Calculated properties

## MoS2 in P42/mnm
DFT-HSE06 results
remark: without LO-TO splitting
highest phonon wavenumber at q = 0 (without LO–TO splitting): 487 cm^-1
observed: MoS2 (P63/mmc): highest zone-centre phonon = 470 cm⁻¹ (300 K, infrared reflectivity)

## TaYO4 in Cmc2_1, orthorhombic
DFT-r2SCAN results
formation enthalpy: -3.51 eV per atom
observed: TaYO4 (M' monoclinic, P2/c): formation enthalpy = -2067 kJ/mol, or -3.571 eV/atom (powder, 298 K, oxide melt solution calorimetry with literature oxide enthalpies)

## TaRu5Al4 in P4/mmm
DFT-r2SCAN results
calculated E_gap: 0.00 eV

## PdNb2 in I4/mcm, tetragonal, -2.4% biaxial strain parallel to (001)
optB86b-vdW results
near-Fermi-level density of states (DOS, window half-width ≈ 0.2 eV): 1.149 states/eV per atom
energy relative to the unstrained structure: 24.20 meV per atom
average in-plane stress (tensile positive): -9.325 GPa

## TaRbN2 in R-3m, rhombohedral
DFT-r2SCAN results
calculated smallest direct gap: 2.098 eV
observed: TaRbN2 (Pbca): band gap = 2.5 eV (powder, diffuse reflectance)

## AgNa3I3Br in Pm-3m, cubic
DFT-r2SCAN results
volume per atom: 30.5 Å^3/atom

## NiIrW6 in Pm-3, cubic, using the Nb6IrNi cell parameters
DFT-r2SCAN results
near-Fermi-level density of states (DOS, window half-width ≈ 0.2 eV): 1.218 states/eV per atom

## TaNbGe in Fmmm, orthorhombic
DFT-r2SCAN results
near-Fermi-level density of states (DOS, window half-width ≈ 0.4 eV): 0.511 states/eV per atom
maximum phonon frequency at Γ (simulation cell): 273.8 cm^-1

## hexagonal close-packed Li
DFT-PBEsol results
remark: without LO-TO splitting
highest phonon wavenumber at q = 0 (without LO–TO splitting): 308 cm^-1

## V3TiC2N2 in I4/mmm, tetragonal
DFT-r2SCAN results
formation enthalpy: -1.05 eV per atom

## LaYCoNiSe6 in R3
DFT-HSE06 results
volume per atom: 20.7 Å^3/atom

## W2Re2TeSSe6 in Pm
DFT-HSE06 results
remark: doubtful: it includes the strain energy of another functional's geometry
ΔH_mix relative to WReSSe3 (Pmn21) and WReTeSe3 (Pmn21): 2.619 meV per atom